Crystal & Space group & Method & Volume [Å³ per atom] & experimental value \\
\hline
MoWSrO$_7$ & #39 & r2SCAN & 17 & - \\
AuPt$_2$Er & #123 & r2SCAN & 17 & - \\
CaMgO2 & R-3m & r2SCAN+rVV10 & 11 & - \\
FeBaO$_3$ & #12 & r2SCAN+U & 13 & FeBaO3 (R3m): volume = 13.08 Å³/atom (293 K, diffraction) \\
bismuth sesquioxide (Bi$_2$O$_3$) & #11 & r2SCAN+rVV10 & 16 & Bi2O3 (P-421c): volume = 16.91 Å³/atom (diffraction) \\
AlY$_2$O$_3$Cl$_3$ & #12 & r2SCAN+D4 & 18 & - \\
Na3FeO4 & Pmn21 & r2SCAN+U & 14 & - \\
TlBSe3 & Cc & r2SCAN+rVV10 & 24 & volume = 24.00 Å³/atom (diffraction) \\
Ag$_2$Tl$_2$SiS$_4$ & #70 & r2SCAN+rVV10 & 23 & - \\
BiYLi$_2$I$_6$ & #11 & r2SCAN+D4 & 38 & - \\
Cu$_2$NaP & #63 & r2SCAN & 16 & - \\
Li5ZrN3 & R3m & r2SCAN & 9 & - \\
Ni$_2$ZrLiH$_6$ & #123 & PBEsol & 7 & - \\
Fe$_2$LiO$_3$ & #9 & r2SCAN+U & 11 & - \\
MoSi2-type PdZr$_2$ & - & PBE & 20 & volume = 19.87 Å³/atom (diffraction) \\
Ge2SeS & R3m & r2SCAN+rVV10 & 22 & - \\
bismuth(III) iodide (BiI$_3$) & #193 & r2SCAN+rVV10 & 44 & BiI3 (R-3): volume = 42.23 Å³/atom (diffraction) \\
Li5Pd & P63/mmc & PBE & 17 & - \\
silver iron oxide (AgFeO$_2$) & #33 & r2SCAN+U & 14 & AgFeO2 (R-3m): volume = 12.39 Å³/atom (diffraction) \\
MgYS$_2$F & #129 & r2SCAN & 17 & - \\
MnLiF$_3$ & #1 & r2SCAN & 11 & - \\
skutterudite rhodium triphosphide & - & PBE & 16 & - \\
RuCoSb$_3$As & #12 & r2SCAN & 20 & - \\
K4Mo3Re6O27 & P3m1 & r2SCAN & 13 & - \\
LiLaCu2P2 & P-3m1 & r2SCAN & 16 & - \\
HgCsCl$_3$ & #140 & r2SCAN+rVV10 & 30 & HgCsCl3 (P21/c): volume = 31.11 Å³/atom (diffraction) \\
caesium tellurite (Cs$_2$TeO$_3$) & #147 & PBE & 28 & - \\
platinous iodide (PtI$_2$) & #88 & r2SCAN+rVV10 & 32 & - \\
rock-salt AgCl & Fm-3m & PBE & 22 & volume = 21.33 Å³/atom (diffraction) \\
Ir$_2$UAs$_2$ & #129 & r2SCAN & 18 & - \\
CrAlLi$_2$S$_4$ & #10 & PBE & 16 & - \\
fluorite-type barium difluoride & - & r2SCAN+rVV10 & 20 & volume = 19.86 Å³/atom (diffraction) \\